First-principles data

crystal & space group & case & theory & result & measured \\
\hline
GeHfO4 & Cmmm & - & GGA-PBEsol & bulk modulus 228 GPa & GeHfO4 (I41/a): bulk modulus = 242 GPa \\
PbSnSeTe & R3m & under biaxial strain of -1.2% in the (0001) plane & PET-OMat-S (machine-learned potential) & volume 31.3 Å³/atom & - \\
matlockite-type BaFCl & P4/nmm & at 3 GPa & r2SCAN+D4 & electron effective mass 0.53 m_e & - \\
ReRh & P4/mmm & -1% uniaxial strain along [110] & GGA-PBE & lattice constant a 2.688 Å; lattice constant c 3.967 Å; density 16.76 g/cm³; mean distance to the nearest neighbour 2.688 Å; shortest distance from Re to its first shell of neighbours 2.688 Å; longest distance from Re to its first shell of neighbours 2.757 Å & - \\
gamma′-GaNi$_3$ & - & - & SevenNet-l3i5 (machine-learned potential) & shear modulus (Hill average) 67.57 GPa; Young's modulus (Hill average) 181.0 GPa; elastic constant C11 241.0 GPa; elastic constant C12 160.9 GPa; elastic constant C44 95.93 GPa; Poisson's ratio (Hill average) 0.339 & C11 = 191.1 GPa (rectangular parallelepiped resonance), C12 = 123.2 GPa (rectangular parallelepiped resonance), C44 = 107.5 GPa (rectangular parallelepiped resonance) \\
PtHgSe$_2$ & C2/m & - & GGA-PBE & volume 27.8 Å³/atom & - \\
Hf$_3$Nb$_4$C$_3$N$_4$ & Cm & +0.5% axial strain in the [010] direction & GGA-PBEsol & density of states within about 0.4 eV of the Fermi level 0.334 states/eV per atom; energy relative to the unstrained cell 0.348 meV/atom; uniaxial stress, positive in tension 2.159 GPa & - \\
GeSiN$_2$O & Cc & under biaxial strain of +1.5% in the (010) plane & LDA & electron effective mass 0.46 m_e & - \\
TaNbN$_2$ & Imm2 & Imm2 site ordering, fraction of unlike pairs = 75% & GGA-PBE & density of states within about 0.4 eV of the Fermi level 0.090 states/eV per atom; energy relative to the Imm2 order with 58% unlike pairs 0.401 meV/atom & - \\
La$_2$Mn$_2$RhSi$_5$ & Ibam & - & GGA-PBE & largest spin moment on one atom 2.190 μB & - \\
In2O3 & R3m & - & LAK & calculated band gap 1.21 eV & In2O3 (cubic bixbyite, Ia-3): band gap = 2.7 eV (single crystal, photoemission) \\
LuBa$_2$Cu$_3$O$_6$ & P4/mmm & under biaxial strain of -1.6% in the (001) plane & r²SCAN & volume 14.3 Å³/atom & unstrained LuBa2Cu3O6 (P4/mmm): volume = 14.55 Å³/atom (diffraction) \\